First-principles data

At the HSE06 level, Bi$_3$ScMo$_2$O$_{12}$ (bismuth scandium molybdenum oxide) in C2/c shows a formation energy per atom of -1.92 eV/atom.

At the r²SCAN+U level, AgCrVO$_4$ (silver chromium vanadium oxide) in P$\bar{1}$ shows a V/N of 11.3 A^3/atom.

According to r2SCAN, W$_4$MnSi$_2$ (tungsten manganese silicide) in I4/mcm has a max. atomic moment of 1.99 Bohr magnetons, a saturation magnetization of 0.00 T, an abs((N_↑ − N_↓)/(N_↑ + N_↓)) at E$_F$ of 0.00 % and an E(lowest non-FM order) − E(FM) of -13 meV per magnetic atom.

At the HSE06 level, AgCuAl$_2$S$_4$ (silver copper aluminum sulfide) in Pc shows a calculated bandgap of 3.00 eV.

At the r²SCAN+rVV10 level, BiInNbTe$_5$ (bismuth indium niobium telluride) in P1 shows a theoretical density of 6.59 g/cc, an energy relative to the most stable decomposition products of 26 meV/atom, a cohesive energy of 3.45 eV/atom and a density of states at the Fermi level of 0.10 per eV per atom.

According to G0W0 with the Bethe-Salpeter equation (from r²SCAN), C$_{26}$H$_{26}$O$_2$N$_{10}$S$_{14}$ in P$\bar{1}$ has an energy of the lowest-lying direct excitonic state at the G₀W₀+BSE level of 2.55 eV, a calculated exciton binding energy E$_b$ accounted for in the optical band gap of 0.31 eV and a binding energy E$_b$ of the lowest singlet exciton (G₀W₀ bands) of 0.31 eV.

At the r²SCAN+rVV10 level, tricopper phosphide (Cu$_3$P) in Cmcm shows a net magnetic moment μ of 0.00 μB per atom.

According to r2SCAN, NbAuSn2 in Amm2 has a net magnetic moment μ of 0.00 μB per atom.

At the r²SCAN+U level, tetragonal spinel cupric chromite shows a V/N of 10.2 A^3/atom. In the lab, it shows a volume of 10.10 Å³/atom (293 K, diffraction).

At the r2SCAN level, trititanium pentaoxide (Ti$_3$O$_5$) in Cmcm shows a shear modulus of elasticity of 68 GPa and a Young's modulus E of 183 GPa.

At the r²SCAN+rVV10 level, Nb2SeS2 in C2221 shows a calculated minimum direct band gap of 0.43 eV.

At the r²SCAN with spin-orbit coupling in second variation level, Mn$_7$Ir$_5$ intermetallic in Pmmm shows an orbital contribution μ$_L$ to the moment of the most magnetic atom in r²SCAN of 0.047 Bohr magnetons.

At the r2SCAN level, Zn$_3$RuO$_5$ (zinc ruthenium oxide) in Pmma shows a net magnetic moment μ of 0.00 μB per atom.

At the r²SCAN+rVV10 level, LiSnBr$_3$ (lithium tin bromide) in R3c shows a bulk modulus B$_0$ of 16 GPa.

According to r²SCAN+rVV10, HfNi$_4$As$_4$ (hafnium nickel arsenide) in P4/m has a V/N of 14.7 A^3/atom.

At the r²SCAN+U level, La2Cu2Tc3O10 in P21/c shows a shear modulus of elasticity of 43 GPa and a Young's modulus E of 118 GPa.

According to r2SCAN, Zr$_2$WN$_4$ (zirconium tungsten nitride) in C2/m has a V/N of 12.3 A^3/atom.

According to r²SCAN+U+rVV10, Cu$_3$FeRh$_4$O$_9$ (copper iron rhodium oxide) in P$\bar{6}$m2 (remark: the magnetic order is undecided) has a net magnetic moment μ of 0.10 μB per atom.

At the r²SCAN+rVV10 level, LaHfSbO$_6$ in P$\bar{1}$ shows a formation energy per atom of -3.04 eV/atom.

According to r2SCAN, the (110) face of W$_4$Mo intermetallic in I4/m has a specific surface energy of 3.83 J/m^2.

At the r²SCAN+rVV10 level, Ag$_3$ScZrTe$_5$ (silver scandium zirconium telluride) in P$\bar{1}$ shows a formation energy per atom of -0.69 eV/atom.

According to r²SCAN+rVV10, Hf$_4$S$_5$ (hafnium sulfide) in Amm2 (non-spin-polarized) has a formation energy per atom of -1.76 eV/atom.

According to r2SCAN, CoSn4 in Ccce (remark: the magnetic order is undecided) has a net magnetic moment μ of 0.00 μB per atom.

At the r2SCAN level, the (112) surface of CoNiB in Ima2 shows a specific surface energy of 2.43 J/m^2.

According to r²SCAN+U, Al2Ti3O5 in P21/m has a formation energy per atom of -2.68 eV/atom.

At the r²SCANh level, Na5ReO6 in C2/m shows a calculated minimum direct band gap of 3.57 eV, a calculated band gap with SOC of 3.48 eV, a theoretical density of 4.68 g/cc and an energy relative to the most stable decomposition products of -114 meV/atom.

According to r2SCAN, YMnC (yttrium manganese carbide) in P4$_2$/nnm has a net magnetic moment μ of 0.00 μB per atom.

According to r²SCAN+rVV10, MgMn$_2$Rh$_2$P$_4$ (magnesium manganese rhodium phosphide) in Cmcm has a theoretical density of 5.74 g/cc, an energy relative to the most stable decomposition products of 116 meV/atom, a cohesive energy of 4.47 eV/atom and a density of states at the Fermi level of 0.28 per eV per atom.

At the r2SCAN level, CaNiAu$_5$As$_3$ (calcium nickel gold arsenide) in Pm shows a theoretical density of 11.51 g/cc, an energy relative to the most stable decomposition products of 127 meV/atom, a cohesive energy of 3.50 eV/atom and a density of states at the Fermi level of 0.31 per eV per atom.

At the r2SCAN level, RhRu$_2$O$_6$ (rhodium ruthenium oxide) in C2/m shows a max. atomic moment of 0.49 Bohr magnetons, a saturation magnetization of 0.00 T, an abs((N_↑ − N_↓)/(N_↑ + N_↓)) at E$_F$ of 0.00 % and an E(lowest non-FM order) − E(FM) of -8 meV per magnetic atom.

At the r²SCAN+U level, T′-lanthanum copper oxide in I4/mmm shows a V/N of 14.4 A^3/atom. Experimentally, La2CuO4 (Cmce) has a volume of 13.63 Å³/atom (diffraction).

At the r²SCAN+rVV10 level, K$_2$Si$_2$O$_5$·3H$_2$O in R32 shows a V/N of 11.1 A^3/atom.